Calculated properties

- GaNiY (P63/mmc): GGA-PBEsol (remark: without LO-TO splitting) top zone-centre optical mode 230 cm^-1
- Zr3BN (R32), on the lattice of Zr3CN: LDA DOS within ~0.2 eV of EF 0.541 states/eV per atom
- HgO (R3m): r²SCAN (remark: doubtful: two programs disagree under PBEsol) cell parameter along the c axis 25.07 Å
- MgTi5Al2 (Cmmm): GGA-PBEsol bulk modulus 105 GPa
- Al2PtCu (Pmmm): HSE06 E_f -0.7 eV atom⁻¹
- Au2ScInSi2 (P-6m2): GGA-PBEsol E_f -0.5 eV atom⁻¹
- NbO2 (R3m): HSE06+D3(BJ) cell volume per atom 12 Å3/atom [expt.: NbO2 (I41/a): volume 11.69 Å³/atom (diffraction)]
- Co2IrNb (P4/mmm), +1.6% biaxial strain in (110), no Poisson relaxation: r2SCAN+rVV10 DOS within ~0.2 eV of EF 0.686 states/eV per atom, mean magnitude of the group velocity on the Fermi surface 3.393 10⁵ m/s, energy relative to the unstrained structure 13.24 meV/atom, mean in-plane stress σ∥ (positive = tensile) 9.924 GPa
- NaKO (Cmce): Hartree-Fock calculated energy band gap 9.6 eV
- HfTaPt4 (Pmmm): r²SCAN E_f -1.0 eV atom⁻¹
- GaInSe2 (P3m1), pressurized to 0.5 GPa: HSE06+D3 calculated energy band gap 1.3 eV
- SnCd4S3Se2 (Imm2): GGA-PBEsol cell volume per atom 21 Å3/atom
- Mg4CsP2As (P4/mmm): PBEsol+D3(BJ) E_f -0.7 eV atom⁻¹
- TiGeSi (P4/mmm): HSE06 calculated energy band gap 0.0 eV
- AlCu2Ca (P63/mmc): PET-OMat-S (machine-learned potential) Voigt–Reuss–Hill shear modulus 30.70 GPa, E_VRH 76.65 GPa, single-crystal elastic constant C11 144.3 GPa, single-crystal elastic constant C12 46.93 GPa, single-crystal elastic constant C13 17.57 GPa, single-crystal elastic constant C33 59.16 GPa
- MgC2 (P42/mnm): optB88-vdW lowest optical-branch frequency at the BZ center (negative for an imaginary mode) -111.5 cm^-1
- TaAlSr2O6 (I4/m): HSE06 (remark: doubtful) harmonic average of the effective mass of holes over crystal directions 1.106 m0
- HfSeTe (P3m1), +3% biaxial strain in the (0001) plane, other dimensions held: r2SCAN+D3(BJ) (remark: without LO-TO splitting) top zone-centre optical mode 191 cm^-1
- GaZnCaSr (F-43m), fixed SrCaMgGa cell: HSE06 calculated energy band gap 0.0 eV
- Ga2Al3Sb2As3 (Cm): mTASK calculated direct band gap 1.995 eV
- Nb2CaO6 (C2/m), -0.5% isotropic strain within the (001) plane: r²SCAN (remark: without LO-TO splitting) top zone-centre optical mode 863 cm^-1 [expt.: unstrained Nb2CaO6 (Pbcn): highest zone-centre phonon 904 cm⁻¹ (powder, FT-Raman at room temperature)]
- Ca3AsBr3 (Pm-3m): r2SCAN+D3(BJ) E_f -2.2 eV atom⁻¹
- Sr2MnO3 (Immm), -0.5% uniaxial strain along [010]: r2SCAN+rVV10 DOS within ~0.2 eV of EF 0.108 states/eV per atom, spin polarization P close to the Fermi level 4.65 %, maximum site-projected spin moment 3.199 μ_B
- Al4NP2As (Pmm2): GGA-PBEsol (remark: doubtful) static εr 13
- ZnSrAsI (R-3m): rVV10 lowest optical-branch frequency at the BZ center (negative for an imaginary mode) 21.53 cm^-1
- Pd5Pt (P-6m2): GGA-PBEsol (remark: without LO-TO splitting) top zone-centre optical mode 222 cm^-1
- MoNb4Si (Cmmm): PET-OMat-S (machine-learned potential) bulk modulus 184 GPa
- AlZnCuCa (R3m): r²SCAN cell volume per atom 20 Å3/atom
- Sb2O3 (P21/c): rVV10 lowest optical-branch frequency at the BZ center (negative for an imaginary mode) 35.10 cm^-1
- WTi5 (P-1): HSE06 lowest optical-branch frequency at the BZ center (negative for an imaginary mode) 115.0 cm^-1
- Ni3N (P-6m2): v2-sregTM DOS within ~0.2 eV of EF 0.689 states/eV per atom, mean magnitude of the group velocity on the Fermi surface 2.626 10⁵ m/s, spin polarization P close to the Fermi level -42.86 %, maximum site-projected spin moment 0.626 μ_B
- WSnCu6Se4S4 (Imm2): GGA-PBEsol Voigt–Reuss–Hill shear modulus 23.17 GPa, E_VRH 61.65 GPa, highest Γ-point phonon frequency of the simulation cell 424.0 cm^-1, ΔH_mix relative to Cu6SnWSe8 (F-43m) and Cu6SnWS8 (F-43m) 1.764 meV/atom, Poisson's ratio (Hill) 0.331, polycrystalline longitudinal sound velocity 4.007 km/s